Calculated properties

- HoPdGe (Imm2, orthorhombic), (051) face: r2SCAN meta-GGA surface energy γ 1.44 J m⁻²
- GaAs:C with 40% AlAs ([C] = 10^15.5 cm⁻³, T_growth = 550 °C, anion share 0.42): VASP (PBEsol with hybrid band edges) (remark: an upper limit) log₁₀ of the concentration of compensating charges in cm⁻³ 12
- HfMo2 (Fd-3m), (311) surface: DFT (PBE) surface energy γ 2.66 J m⁻²
- MoS2: monolayer MoS2 with 3 O and 1 Si added, structure 22e627: our DFT code (PBEsol) energy relative to the initial configuration -0.10 eV
- AgScSe2 (R-3m, rhombohedral): r2SCAN+rVV10 cell volume per atom 21.7 A^3/atom
- Pb2PdBr6 (P21/c), interstitial H: the study of a defect (r2SCAN+rVV10, against HSE06's band edges) formation energy of the defect with the Fermi level at mid-gap, under growth conditions that favour it 0.97 eV
- Cs2Lu6In9 (Cmmm, orthorhombic): DFT (PBE) density ρ 7.05 g/cc, energy relative to competing phases 91 meV per atom, cohesive energy per atom 3.02 eV atom⁻¹, electronic DOS g(E_F) 0.59 per eV per atom
- PtP2 (Pnnm, orthorhombic): r2SCAN meta-GGA cell volume per atom 16.1 A^3/atom; vs measured: PtP2 (Pa-3): volume = 15.40 Å³/atom (diffraction)
- Ge: the Ge(001) surface with 1 Cl, 1 Ge, 1 S and 2 H added, structure eb63f7: our DFT code (PBEsol) energy relative to the initial configuration -2.49 eV
- silver containing trace cadmium at 400 °C: PBEsol barriers and modes in the five-frequency model solute diffusion coefficient as log₁₀ D (D in cm²/s) -14.61
- NaPbIO6 (P312, trigonal): HSE06+D3 calculated E_g 3.21 eV
- CdZrMo2S6 (P63/mcm, hexagonal): r2SCAN meta-GGA density ρ 5.08 g/cc, energy relative to competing phases 47 meV per atom, cohesive energy per atom 4.67 eV atom⁻¹